Computed values

RPBE run on cubic perovskite MgTiO3 finished: mean atomic volume = 12 A^3/atom; vs expt.: MgTiO3 (R-3): volume 10.25 Å³/atom (diffraction)
DFT-PBE run on monoclinic Nb3W3C2N4 [Cm, no. 8], biaxially strained by +2.25% in the (001) plane finished: mean atomic volume = 11 A^3/atom
PBE+D3(BJ) run on trigonal ruthenium selenide RuSe2 [P-3m1, no. 164] finished: mean atomic volume = 19 A^3/atom; vs expt.: RuSe2 (Pa-3): volume 17.42 Å³/atom (diffraction)
PBE+D3(BJ) run on monoclinic ordered Al2Se1.5Te1.5 [P2/m, no. 10] finished: mean atomic volume = 24 A^3/atom
DFT-PBE run on orthorhombic BAlNP [Pmc21, no. 26] finished: mean atomic volume = 12 A^3/atom
DFT-PBEsol run on hexagonal intermetallic Ru3Co3Al2 [P-6m2, no. 187] finished: mean atomic volume = 12 A^3/atom
DFT-PBEsol run on Mg3Li2Au [P-3m1], +1.5% biaxial strain in the (10-10) plane finished: mean atomic volume = 18 A^3/atom
r2SCAN+D3(BJ)-ATM run on SrCaZrTiO6 [P-42c], -1% uniaxial strain along [001] finished: mean atomic volume = 12 A^3/atom
SevenNet-l3i5 (machine-learned potential) run on cubic platinum silicide PtSi [F-43m, no. 216] finished: mean atomic volume = 20 A^3/atom; vs expt.: PtSi (Pnma): volume 14.79 Å³/atom (diffraction)
SevenNet-l3i5 (machine-learned potential) run on rhombohedral nickel oxide NiO [R-3m, no. 166] finished: mean atomic volume = 9 A^3/atom; vs expt.: NiO (Fm-3m): volume 9.12 Å³/atom (diffraction)
CHGNet 0.3.0 (machine-learned potential) run on V2GaN [P63/mmc], -2% uniaxial strain along [0001] finished: mean atomic volume = 12 A^3/atom
PET-OMat-S (machine-learned potential) run on tetragonal terbium bismuth oxide Tb2BiO2 [I4/mmm, no. 139], biaxially strained by +1.5% in the (100) plane finished: mean atomic volume = 21 A^3/atom
DFT-PBE run on tetragonal manganese nickel phosphide Mn3NiP [P4/mmm, no. 123] (remark: not the ground state) finished: mean atomic volume = 16 A^3/atom
PBE+D3(BJ) run on trigonal ordered In0.25Al0.75N [P3m1, no. 156], pressure: 10 GPa finished: mean atomic volume = 11 A^3/atom
DFT-PBE run on trigonal Al2GaP2As [P3m1, no. 156] finished: mean atomic volume = 22 A^3/atom
PET-OMAD-S (machine-learned potential) run on TiSiC2 [R3m], +0.8% uniaxial strain along [0001] finished: mean atomic volume = 12 A^3/atom
DFT (LDA) run on cubic mercury iodide HgI [Pm-3m, no. 221] finished: mean atomic volume = 27 A^3/atom; vs expt.: HgI (I4/mmm): volume 34.92 Å³/atom (150 K, diffraction)
r2SCAN+rVV10 run on tetragonal calcium tin zinc sulfide CaSn2ZnS4 [P4mm, no. 99], pressure: 2 GPa finished: mean atomic volume = 22 A^3/atom
DFT-PBE run on monoclinic SnSi2O6 [C2, no. 5] finished: mean atomic volume = 15 A^3/atom
PET-MAD-S 1.6 (machine-learned potential) run on monoclinic ruthenium cobalt palladium silicide RuCoPd2Si8 [P2/m, no. 10], pressure: 2.5 GPa finished: mean atomic volume = 14 A^3/atom
RPBE run on orthorhombic potassium scandium hafnium oxide KScHf2O6 [Amm2, no. 38] finished: mean atomic volume = 14 A^3/atom
DFT (LDA) run on InBN2 [P-4m2], +0.5% uniaxial strain along [110] finished: mean atomic volume = 10 A^3/atom
GFN1-xTB (tight binding) run on rhombohedral GaAl3As3Sb [R3m, no. 160] finished: mean atomic volume = 23 A^3/atom
DFT-PBEsol run on rhombohedral scandium gallium oxide Sc3GaO6 [R3, no. 146], pressure: 20 GPa finished: mean atomic volume = 11 A^3/atom